First-principles data

compound  symmetry  system  measured  method  volume [Å³/atom]
CuAuO  P2$_1$/m  -  -  r2SCAN  15.1
rubidium tetrafluoroaurate  P4/mmm  -  RbAuF4 (I4/mcm): volume = 18.86 Å³/atom (diffraction)  LDA  18.4
chalcopyrite zinc germanium phosphide  I$\bar{4}$2d  +1% uniaxial strain along [110]  unstrained ZnGeP2 (I-42d): volume = 20.05 Å³/atom (diffraction)  PET-OMAD-S (machine-learned potential)  19.8
CdUBa$_2$O$_6$  Fm$\bar{3}$m  -  -  CAM-B3LYP  16.3
SnSi$_5$  P$\bar{3}$m1  -  -  AM05  21.9
AlIn$_3$P$_2$As$_2$  P3m1  -  -  PBE0  25.6
Mo$_2$Zr$_4$C$_3$  P3m1  -  -  r2SCAN  15.4
Pb$_4$CdS$_4$Se  R3m  +0.75% uniaxial strain along [11-20]  -  r2SCAN  25.9